praseodymium zinc silicide Pr2ZnSi (space group P4/mmm) | HSE06 hybrid DFT | spin polarisation near the Fermi level 4.65 % | largest spin moment on one atom 2.113 μB
niobium molybdenum oxide Nb2MoO8 (space group Cmm2) | DFT (PBEsol) (remark: without LO-TO splitting) | highest zone-center phonon 939 cm⁻¹
intermetallic NbWFe2Co8 (space group P-4m2) | DFT (PBEsol) | magnetic moment 0.97 μB per atom
Pb3GeSn2 (space group P3m1) | r2SCAN meta-GGA | volume 36.3 Å³ per atom
Ti3S2Se2Te2 (space group P3m1) | r²SCAN+D3(BJ) | volume 23.2 Å³ per atom
Mn3Sn2S2 (space group R-3m) | SevenNet-l3i5 (machine-learned potential) | volume 16.9 Å³ per atom
intermetallic Nb2Pd3Ag (space group P4mm) | rMS-RPBEl | theoretical band gap 0.00 eV
calcium copper germanide Ca2CuGe2 (space group C2/m) | PET-OMat-S (machine-learned potential) | volume 21.6 Å³ per atom
double perovskite RuLa2LiO6, under uniaxial strain of -1% in the [100] direction | r2SCAN meta-GGA | volume 12.2 Å³ per atom; vs experiment: unstrained RuLa2LiO6 (P21/c): volume = 12.20 Å³/atom (diffraction)
magnesium cadmium telluride MgCdTe2 (space group Amm2), under uniaxial strain of +1% in the [010] direction | revM11 | onset of strong absorption (10 per μm) 6.521 eV | reflectance at 589 nm 10.85 % | refractive index at 589 nm 1.983 | extinction coefficient at 589 nm 0.000 | refractive index at 193 nm 2.654 | extinction coefficient at 193 nm 0.073
intermetallic MoPt3 (space group Pmmm) | HSE06 hybrid DFT | theoretical band gap 0.00 eV
intermetallic Y3NiAg2 (space group P4/mmm) | r²SCAN+rVV10 | density of states within about 0.2 eV of the Fermi level 0.732 states/eV per atom
InTi4SiN2 (space group P-6m2) | r2SCAN meta-GGA | density of states within about 0.2 eV of the Fermi level 0.507 states/eV per atom
VSi2C3 (space group Cmc21), Cmc21 order with 44% unlike pairs | r2SCAN meta-GGA | density of states within about 0.4 eV of the Fermi level 0.292 states/eV per atom | spin polarisation near the Fermi level 90.04 % | largest spin moment on one atom 1.030 μB
Pt3ZrGe2Si2 (space group Pm) | DFT (PBEsol) | elastic Debye temperature 269.9 K
manganese platinum selenide MnPt2Se6 (space group C2/m), ferromagnetic (110) planes stacked antiferromagnetically | rev-vdW-DF2 | volume 22.0 Å³ per atom